DFT results

* Cu3Au3Ta2Te8 [R3m], temperature: 300: Boltzmann equation in PET-MAD, on a structure that the potential relaxed and DFT didn't directionally averaged lattice contribution to the thermal conductivity at 300 K (MLFF + BTE) 1.92 W/(m·K), isotopically pure mean κL at 300 K (MLIP, BTE) 1.93 W/(m·K), MLIP-BTE average phonon linewidth normalized by frequency at 300 K 3.08 %, κC/(κP + κC) at 300 K (phonon BTE, ML potential) 3.32 %, four-phonon scattering fraction for heat-carrying phonons at 300 K (BTE, MLIP) 13.6 %, κ-weighted median phonon MFP (MLIP, BTE, 300 K) 128.0 nm
* TlAsS2 [No. 9], temperature: 300: Boltzmann equation in PET-MAD, on a structure that the potential relaxed and DFT didn't directionally averaged lattice contribution to the thermal conductivity at 300 K (MLFF + BTE) 0.48 W/(m·K), phonon thermal conductivity in the direction of highest conductivity at 300 K from Boltzmann transport calculations with an ML potential 0.79 W/(m·K), lowest principal lattice thermal conductivity (LTC) at 300 K from a phonon BTE calculation with a machine learning potential (MLP) 0.24 W/(m·K), anisotropy factor κ_lat(max)/κ_lat(min) at T = 300 K from the BTE with MLIP force constants 3.22, isotopically pure mean κL at 300 K (MLIP, BTE) 0.49 W/(m·K), MLIP-BTE average phonon linewidth normalized by frequency at 300 K 7.05 %; vs measured: TlAsS2 (P21/c): thermal conductivity 0.95 W/(m K) (300 K)
* Rb2Ni2S3O12 [No. 198], temperature: 300: Boltzmann equation in PET-OMat, on a structure that the potential relaxed and DFT didn't directionally averaged lattice contribution to the thermal conductivity at 300 K (MLFF + BTE) 0.94 W/(m·K), phonon thermal conductivity in the direction of highest conductivity at 300 K from Boltzmann transport calculations with an ML potential 0.94 W/(m·K), lowest principal lattice thermal conductivity (LTC) at 300 K from a phonon BTE calculation with a machine learning potential (MLP) 0.94 W/(m·K), anisotropy factor κ_lat(max)/κ_lat(min) at T = 300 K from the BTE with MLIP force constants 1.00, isotopically pure mean κL at 300 K (MLIP, BTE) 0.94 W/(m·K), MLIP-BTE average phonon linewidth normalized by frequency at 300 K 5.80 %
* NaIn4P3TeS [No. 44], temperature: 300: Boltzmann equation in PET-MAD, on a structure that the potential relaxed and DFT didn't directionally averaged lattice contribution to the thermal conductivity at 300 K (MLFF + BTE) 6.90 W/(m·K), phonon thermal conductivity in the direction of highest conductivity at 300 K from Boltzmann transport calculations with an ML potential 10.00 W/(m·K), lowest principal lattice thermal conductivity (LTC) at 300 K from a phonon BTE calculation with a machine learning potential (MLP) 1.59 W/(m·K), anisotropy factor κ_lat(max)/κ_lat(min) at T = 300 K from the BTE with MLIP force constants 6.29, isotopically pure mean κL at 300 K (MLIP, BTE) 6.98 W/(m·K), MLIP-BTE average phonon linewidth normalized by frequency at 300 K 0.86 %